formula, symmetry, theory, remark, computed bandgap energy [eV], experimental value
AgBe35O36, Cm, DFT-HSE06, -, 1.28, -
AlSiS, "R-3m, rhombohedral", DD-r2SCANH, -, 1.83, -
Li2ZnF4, "C2/m, monoclinic", DFT-r2SCAN, -, 5.85, -
alpha-SnWO4, -, DD-r2SCANH with spin-orbit coupling, -, 2.08, "band gap = 1.7 eV (α (orthorhombic), indirect, approximate)"
cubic CaSiO3 perovskite, -, DD-r2SCANH, -, 7.55, -
HgCd4Te5, "I-4, tetragonal", DFT-r2SCAN, -, 0.81, "HgCd4Te5 (alloy, F-43m): band gap = 1.05 eV (300 K, optical transmission)"
Dy2TeS2, Immm, DFT-HSE06, 4f levels left out, 2.54, -
AgPS, "Pnma, orthorhombic", DD-RSH-CAM with spin-orbit coupling, -, 0.99, -
Cu2BeGeS4, "I-4, tetragonal", DFT-HSE06, -, 2.22, -
Bi3Ge6MoO18, "P3, trigonal", DFT-HSE06, -, 2.96, -
Al7CrRu8O32, "P-1, triclinic", DFT-HSE06, -, 0.87, -
BiInO4, Cmmm, HSE06 with spin-orbit coupling, -, 0.78, -